| formula | space group | case | lab value | theory | remark | result |
|---|---|---|---|---|---|---|
| MgAl2B6 | R-3m | - | - | BEEF-vdW | - | heat of formation -0.11 eV per atom |
| BeCdSeTe | Cc | - | - | DFT-HSE06 | doubtful: it includes the strain energy of another functional's geometry | enthalpy of mixing ΔH_mix from the I-42d end members Be2SeTe and Cd2SeTe 27.89 meV atom⁻¹ |
| TaVSi2P2 | P4mm | on the lattice of TaVSi2As2 | - | DFT-HSE06 | - | calculated VBM–CBM gap 0.00 eV |
| BaCu2Se2 | I41/amd | - | BaCu2Se2 (Pnma): volume 21.75 Å³/atom (diffraction) | DFT-r2SCAN | - | atomic volume 28.0 Å3/atom |
| Ca2CdZnSe4 | R3m | - | - | DFT-HSE06 | - | heat of formation -1.30 eV per atom |
| AuSn | P-6m2 | - | AuSn (P63/mmc): volume 22.35 Å³/atom (diffraction) | PET-OMat-S (machine-learned potential) | - | atomic volume 25.0 Å3/atom |
| Ti3Mo2Pt | P4/mmm | - | - | optPBE-vdW | - | lowest q = 0 optical phonon frequency ν_opt (minus sign if imaginary) 63.00 cm⁻¹ |
| Nb4AsP3 | C2 | +0.75% biaxial strain in the (001) plane | - | PET-OMat-S (machine-learned potential) | - | atomic volume 16.8 Å3/atom |